Within r²SCAN+D3(BJ), monoclinic C3H6NSb [C2/c, #15] (at 2 GPa) is found to have a cell parameter a of 10.47 angstrom, a unit-cell edge length b of 5.981 angstrom, a cell parameter along the c axis of 15.32 angstrom, a crystallographic density Dx of 2.624 g/cm³, an average nearest-neighbor distance of 1.194 angstrom and a shortest H–neighbor distance in the first coordination shell of 1.084 angstrom. As measured, C3H6NSb (C2/c) has a = 11.313, b = 6.175, c = 16.701 Å (single crystal, 173 K, single-crystal X-ray diffraction, on the paper's own axes).
Within HSE06+D3, trigonal elemental sulfur (S) [P3221, #154] (uniaxial strain ∥ [0001]: +0.5%) is found to have a cell parameter a of 8.020 angstrom, a cell parameter along the c axis of 4.348 angstrom, a crystallographic density Dx of 1.978 g/cm³, an average nearest-neighbor distance of 2.043 angstrom, a shortest S–neighbor distance in the first coordination shell of 2.041 angstrom and a first-shell S bond distance (max.) of 2.046 angstrom. When unstrained S (rhombic α, Fddd) is measured, the density is 2.07 g/cm³ (293 K).
orthorhombic La2Mn4RhB4 [Fmmm, #69] was studied in DFT (PBEsol), where its cell parameter a equals 5.236 angstrom, its unit-cell edge length b equals 9.776 angstrom, its cell parameter along the c axis equals 11.11 angstrom, its crystallographic density Dx equals 7.517 g/cm³ and its average nearest-neighbor distance equals 2.225 angstrom.
monoclinic C10H10Cl4N2Pt [C2/m, #12] (at 1 GPa) was studied in r²SCAN+D3(BJ), where its cell parameter a equals 9.923 angstrom, its unit-cell edge length b equals 11.55 angstrom, its cell parameter along the c axis equals 6.666 angstrom, its crystallographic density Dx equals 2.788 g/cm³, its average nearest-neighbor distance equals 1.322 angstrom and its shortest Cl–neighbor distance in the first coordination shell equals 2.302 angstrom. In experiments on C10H10Cl4N2Pt (C2/m), b = 11.695 Å (single crystal, 173 K, single-crystal X-ray diffraction, on the paper's own axes).
monoclinic C3H9ClGe [P21/m, #11] (at 4 GPa) was studied in HSE06+D3, where its cell parameter a equals 5.739 angstrom, its unit-cell edge length b equals 7.061 angstrom, its cell parameter along the c axis equals 6.166 angstrom, its crystallographic density Dx equals 2.036 g/cm³, its average nearest-neighbor distance equals 1.224 angstrom and its mean bond length between the Ge site and its 3 nearest neighbours equals 1.914 angstrom.
Within DFT (PBEsol), orthorhombic MnFeCo3Ni3 [Amm2, #38] is found to have a cell parameter a of 3.503 angstrom, a unit-cell edge length b of 6.946 angstrom, a cell parameter along the c axis of 6.959 angstrom, a crystallographic density Dx of 9.093 g/cm³ and an average nearest-neighbor distance of 2.441 angstrom.
C13H11Br2N2Sb [Cm] (+0.8% biaxial strain in the (001) plane) was studied in DFT (r2SCAN), where its cell parameter a equals 8.077 angstrom, its unit-cell edge length b equals 16.72 angstrom, its cell parameter along the c axis equals 5.700 angstrom, its crystallographic density Dx equals 2.074 g/cm³, its average nearest-neighbor distance equals 1.291 angstrom and its shortest Br–neighbor distance in the first coordination shell equals 2.711 angstrom. In experiments on C13H11Br2N2Sb (Cm), a = 7.781, b = 16.546, c = 5.573 Å (single crystal, 120 K, single-crystal X-ray diffraction, on the paper's own axes).
hexagonal lead monoselenide (PbSe) [P63mc, #186] was studied in r²SCAN+rVV10, where its cell parameter a equals 4.123 angstrom, its cell parameter along the c axis equals 17.38 angstrom, its crystallographic density Dx equals 7.429 g/cm³ and its average nearest-neighbor distance equals 2.805 angstrom. Experimentally, PbSe (rock salt, Fm-3m) has a density of 8.26 g/cm³.
orthorhombic TaCoTe5 [Cmcm, #63] was studied in r²SCAN+rVV10, where its cell parameter a equals 3.636 angstrom, its unit-cell edge length b equals 13.13 angstrom, its cell parameter along the c axis equals 15.27 angstrom, its crystallographic density Dx equals 7.997 g/cm³ and its average nearest-neighbor distance equals 2.600 angstrom.
trigonal Al4N2AsSb [P3m1, #156] (at 10 GPa) was studied in DFT (r2SCAN), where its cell parameter a equals 3.081 angstrom, its cell parameter along the c axis equals 14.13 angstrom, its crystallographic density Dx equals 4.753 g/cm³ and its average nearest-neighbor distance equals 2.116 angstrom.
Within DFT (r2SCAN), rhombohedral Ta7Cu6 [R-3m, #166] (+1.5% equibiaxial strain in (0001)) is found to have a cell parameter a of 5.035 angstrom, a cell parameter along the c axis of 27.05 angstrom, a crystallographic density Dx of 13.82 g/cm³, an average nearest-neighbor distance of 2.583 angstrom, a shortest Cu–neighbor distance in the first coordination shell of 2.469 angstrom and a first-shell Cu bond distance (max.) of 3.039 angstrom.
Within hybrid DFT (HSE06), orthorhombic Ag2HgSiS4 [Pmn21, #31] is found to have a cell parameter a of 7.700 angstrom, a unit-cell edge length b of 7.072 angstrom, a cell parameter along the c axis of 6.629 angstrom, a crystallographic density Dx of 5.268 g/cm³, an average nearest-neighbor distance of 2.285 angstrom and a shortest Si–neighbor distance in the first coordination shell of 2.124 angstrom.
Within r²SCAN+D3(BJ), Hf5S6Te4 [P3m1] (+1.5% biaxial strain in the (0001) plane) is found to have a cell parameter a of 3.806 angstrom, a cell parameter along the c axis of 31.11 angstrom, a crystallographic density Dx of 6.790 g/cm³, an average nearest-neighbor distance of 2.638 angstrom, a shortest Hf–neighbor distance in the first coordination shell of 2.538 angstrom and a first-shell Hf bond distance (max.) of 2.578 angstrom.
Within DFT (r2SCAN), tetragonal VNi2Al [P4/mmm, #123] is found to have a cell parameter a of 2.650 angstrom, a cell parameter along the c axis of 6.667 angstrom, a crystallographic density Dx of 6.928 g/cm³, an average nearest-neighbor distance of 2.483 angstrom, a shortest Al–neighbor distance in the first coordination shell of 2.458 angstrom and a first-shell Al bond distance (max.) of 2.650 angstrom.
Within DFT (PBEsol), orthorhombic Fe3PtNi2 [Pmma, #51] is found to have a cell parameter a of 3.635 angstrom, a unit-cell edge length b of 3.625 angstrom, a cell parameter along the c axis of 10.65 angstrom, a crystallographic density Dx of 11.36 g/cm³ and an average nearest-neighbor distance of 2.498 angstrom.
tetragonal Cs2Lu2Bi2S [I4/mmm, #139] was studied in DFT (r2SCAN), where its cell parameter a equals 5.179 angstrom, its cell parameter along the c axis equals 19.84 angstrom, its crystallographic density Dx equals 6.652 g/cm³, its average nearest-neighbor distance equals 3.074 angstrom, its shortest S–neighbor distance in the first coordination shell equals 2.590 angstrom and its first-shell S bond distance (max.) equals 2.590 angstrom.
Within hybrid DFT (HSE06), orthorhombic NaHCl2 [Pnnm, #58] (uniaxial strain ∥ [010]: +3%) is found to have a cell parameter a of 5.817 angstrom, a unit-cell edge length b of 7.157 angstrom, a crystallographic density Dx of 1.813 g/cm³, an average nearest-neighbor distance of 1.875 angstrom, a shortest Cl–neighbor distance in the first coordination shell of 1.550 angstrom and a first-shell Cl bond distance (max.) of 1.550 angstrom.
Within HSE06+D3, rhombohedral C5N4 [R3c, #161] is found to have a cell parameter a of 8.991 angstrom, a cell parameter along the c axis of 11.59 angstrom, a crystallographic density Dx of 1.425 g/cm³, an average nearest-neighbor distance of 1.185 angstrom, a shortest N–neighbor distance in the first coordination shell of 1.147 angstrom and a first-shell N bond distance (max.) of 1.148 angstrom. When it is measured, a = 9.062, c = 11.625 Å.
Within DFT (PBEsol), tetragonal RuFe3Al4 [P4/mmm, #123] is found to have a cell parameter a of 2.891 angstrom, a cell parameter along the c axis of 11.47 angstrom, a crystallographic density Dx of 6.523 g/cm³ and an average nearest-neighbor distance of 2.486 angstrom.
Within DFT (r2SCAN), VWGe4 [C2/m] is found to have a cell parameter a of 8.814 angstrom, a unit-cell edge length b of 3.295 angstrom, a cell parameter along the c axis of 6.574 angstrom, a crystallographic density Dx of 9.846 g/cm³, an average nearest-neighbor distance of 2.653 angstrom and a β angle of the conventional unit cell of 111.9 °.
triclinic Mn2Pt3Ni3 [P1, #1] was studied in DFT (PBEsol), where its cell parameter a equals 2.659 angstrom, its unit-cell edge length b equals 4.578 angstrom, its cell parameter along the c axis equals 8.505 angstrom, its crystallographic density Dx equals 14.19 g/cm³ and its average nearest-neighbor distance equals 2.485 angstrom.
orthorhombic NbRh5 [Cmmm, #65] (-0.8% equibiaxial strain in (010)) was studied in DFT (r2SCAN), where its cell parameter a equals 3.823 angstrom, its unit-cell edge length b equals 11.60 angstrom, its cell parameter along the c axis equals 3.835 angstrom, its crystallographic density Dx equals 11.86 g/cm³, its average nearest-neighbor distance equals 2.688 angstrom and its shortest Nb–neighbor distance in the first coordination shell equals 2.687 angstrom.
Within DFT (r2SCAN), monoclinic Ca2Fe2N3 [C2/m, #12] is found to have a cell parameter a of 9.825 angstrom, a unit-cell edge length b of 3.262 angstrom, a cell parameter along the c axis of 5.588 angstrom, a crystallographic density Dx of 4.514 g/cm³, an average nearest-neighbor distance of 2.001 angstrom and a β angle of the conventional unit cell of 106.2 °.
trigonal NbSn2S5Se [P3m1, #156] (uniaxial strain ∥ [11-20]: -1.5%) was studied in r²SCAN+rVV10, where its cell parameter a equals 3.588 angstrom, its cell parameter along the c axis equals 18.00 angstrom, its crystallographic density Dx equals 4.756 g/cm³, its average nearest-neighbor distance equals 2.542 angstrom, its shortest S–neighbor distance in the first coordination shell equals 2.501 angstrom and its first-shell S bond distance (max.) equals 2.562 angstrom.
trigonal ordered In0.5Al0.5N [P-3m1, #164] was studied in DFT (PBEsol), where its cell parameter a equals 3.563 angstrom, its cell parameter along the c axis equals 9.125 angstrom, its crystallographic density Dx equals 5.622 g/cm³ and its average nearest-neighbor distance equals 2.014 angstrom.
Within hybrid DFT (HSE06), orthorhombic In2GaBP4 [Pmm2, #25] is found to have a cell parameter a of 3.794 angstrom, a unit-cell edge length b of 7.626 angstrom, a cell parameter along the c axis of 5.599 angstrom, a crystallographic density Dx of 4.449 g/cm³ and an average nearest-neighbor distance of 2.231 angstrom.
Within hybrid DFT (HSE06), orthorhombic Sr2CaMgCl8 [Immm, #71] is found to have a cell parameter a of 8.389 angstrom, a unit-cell edge length b of 9.176 angstrom, a cell parameter along the c axis of 9.162 angstrom, a crystallographic density Dx of 2.464 g/cm³ and an average nearest-neighbor distance of 2.637 angstrom.
monoclinic C7H3F2N [P21/m, #11] (at 1.5 GPa) was studied in HSE06+D3, where its cell parameter a equals 3.606 angstrom, its unit-cell edge length b equals 7.349 angstrom, its cell parameter along the c axis equals 10.36 angstrom, its crystallographic density Dx equals 1.685 g/cm³, its average nearest-neighbor distance equals 1.196 angstrom and its shortest H–neighbor distance in the first coordination shell equals 1.078 angstrom.
Within DFT (r2SCAN), cubic VPt3 [Pm-3m, #221] is found to have a cell parameter a of 3.898 angstrom, a crystallographic density Dx of 17.84 g/cm³ and an average nearest-neighbor distance of 2.756 angstrom. Experiment gives it a = 3.879 Å (diffraction).
LuCuP2 [P4/nmm] was studied in DFT (r2SCAN), where its cell parameter a equals 3.659 angstrom, its cell parameter along the c axis equals 9.562 angstrom, its crystallographic density Dx equals 7.796 g/cm³ and its average nearest-neighbor distance equals 2.537 angstrom.
Within DFT (r2SCAN), triclinic ordered CuSn0.5Si0.5F6 [P-1, #2] is found to have a cell parameter a of 4.879 angstrom, a unit-cell edge length b of 5.319 angstrom, a cell parameter along the c axis of 7.369 angstrom, a crystallographic density Dx of 4.389 g/cm³ and an average nearest-neighbor distance of 1.833 angstrom.
monoclinic C6HBr2N3O6 [C2, #5] (at 1.5 GPa) was studied in HSE06+D3, where its cell parameter a equals 9.993 angstrom, its unit-cell edge length b equals 7.892 angstrom, its cell parameter along the c axis equals 6.119 angstrom, its crystallographic density Dx equals 2.602 g/cm³ and its average nearest-neighbor distance equals 1.320 angstrom. Experimentally, C6HBr2N3O6 (C2) has a = 10.404, b = 8.095, c = 6.319 Å (296.2 K, X-ray diffraction, on the paper's own axes).